Calculated properties

r2SCAN gives Sn₃GeTe₄ (R3m, No. 160) (temperature: 300) a lattice thermal conductivity in its best direction at 300 K by the Boltzmann equation in r2SCAN of 1.16 W/(m K), a mean lattice thermal conductivity with one isotope of each element at 300 K by the Boltzmann equation in r2SCAN of 1.03 W/(m K), a share of the heat-carrying phonons' scattering that is by four-phonon collisions at 300 K by the Boltzmann equation in r2SCAN of 17.6 %, a free path beyond which half of the heat is carried at 300 K by the Boltzmann equation in r2SCAN of 4.7 nm, a lattice thermal conductivity along a at 300 K by the Boltzmann equation in r2SCAN of 1.16 W/(m K) and a lattice thermal conductivity along b at 300 K by the Boltzmann equation in r2SCAN of 1.16 W/(m K).
r2SCAN gives the (105) surface of Sc3As2Se (Immm) a surface energy of 0.85 J/m2.
r2SCAN+rVV10 gives BaCdGeS₄ (Fdd2, No. 43) an energy of formation of -1.21 eV/atom.
HSE06+D3 predicts that (SOF3)(BF4) (P3m1) has a net moment of 0.00 μB/atom.
r2SCAN+rVV10 gives Cs2CdSiO4 (Pca21) a shear modulus of 21 GPa and a Young's modulus of 56 GPa.
r2SCAN+rVV10 predicts that Nb₂Se₉ (P1̄, No. 2) has an energy of formation of -0.59 eV/atom.
r2SCAN+U gives Fe₃O₅ (C2/c, No. 15) an energy of formation of -1.51 eV/atom.
MPB, on r2SCAN with the gap of G0W0@r2SCAN gives PbBi₂MgTi₂O₉ (P3c1, No. 158) (gap: G0W0, wavelength: 450, height: 90) a least pitch of two waveguides at 450 nm of 538 nm.
r2SCAN+rVV10 predicts that RbNbO3 (P4mm) has a volume of 13.6 Å³/atom. Experimentally, RbNbO3 (P-1) has a volume of 17.24 Å³/atom (diffraction).
r2SCANh gives Na₃Ag₂AuS₃ (Pnma, No. 62) a theoretical band gap of 2.55 eV.
HSE06 gives Na₂LaTcO₆ (P2₁, No. 4) a theoretical band gap of 2.58 eV.
r2SCAN predicts that K₈NbMo₇O₂₄ (Pm3̄m, No. 221) has a bulk modulus of 207 GPa.
r2SCAN+rVV10 gives Ni₉In₇Se₄ (R3̄m, No. 166) (remark: the magnetic order is undecided) a largest atomic moment of 0.13 μB, a magnetisation of 0.03 T, a size of the spin polarisation at Fermi level of 13 % and a lead of parallel spins over the best other order of 1 meV per magnetic atom.
rev-vdW-DF2 predicts that Cd₂P₂Se₆ (R3̄, No. 148) has a theoretical band gap of 1.07 eV. In the lab, Cd2P2Se6 (R-3) shows a band gap of 2.28 eV (rhombohedral).
Boltzmann equation in PET-MAD, on a structure that the potential relaxed and DFT didn't gives LiBiTe₂ (Fd3̄m, No. 227) (temperature: 300) a mean width of the phonons, as a share of their frequency, at 300 K by the Boltzmann equation in a learned potential of 23.26 %.
rev-vdW-DF2 predicts that HfMoTe₂SeS (P3̄m1, No. 164) has an energy of formation of -0.86 eV/atom.
ensemble Monte Carlo (on r2SCAN's valleys corrected by HSE06) predicts that argutite (GeO₂) (bands: hse06, direction: fastest, kelvin: 300, field: 300, length: 50) has a maximum drift velocity of electrons of 2.83 10⁷ cm/s, a field at which electrons reach 90% of their maximum velocity of 350 kV/cm, a field at the electrons' peak velocity of 510 kV/cm, a fall of the electrons' velocity between the field of its maximum and twice that field of 30 %, a drift velocity of electrons at 300 kV/cm of 2.38 10⁷ cm/s and a mean energy of electrons at 300 kV/cm of 0.145 eV.
r2SCAN gives CuBe2GaSe4 (I-42m) an energy of formation of -0.73 eV/atom.
r2SCAN gives YTaPt₂Sn₂ (I4̄2d, No. 122) a bulk modulus of 138 GPa.
r2SCAN gives KNbO₃ (Cc, No. 9) (remark: without LO-TO splitting) a top optical phonon of 855 cm-1. Experimentally, KNbO3 (orthorhombic perovskite, Amm2) has a highest zone-centre phonon of 600 cm⁻¹ (ceramic, 300 K, Raman).
r2SCAN predicts that the (011) surface of TaW2Si6 (C222) has a work function of 4.69 eV.
r2SCAN+rVV10 gives RhB (F4̄3m, No. 216) a density of 7.63 g/cm³ and a cohesive energy of 6.07 eV/atom.
r2SCAN predicts that Sr2TeF2 (I4/mmm) has a shear modulus of 27 GPa and a Young's modulus of 68 GPa.
r2SCAN+rVV10 predicts that the (100) surface of Se2O5 (P21/c) has a surface energy of 0.13 J/m2.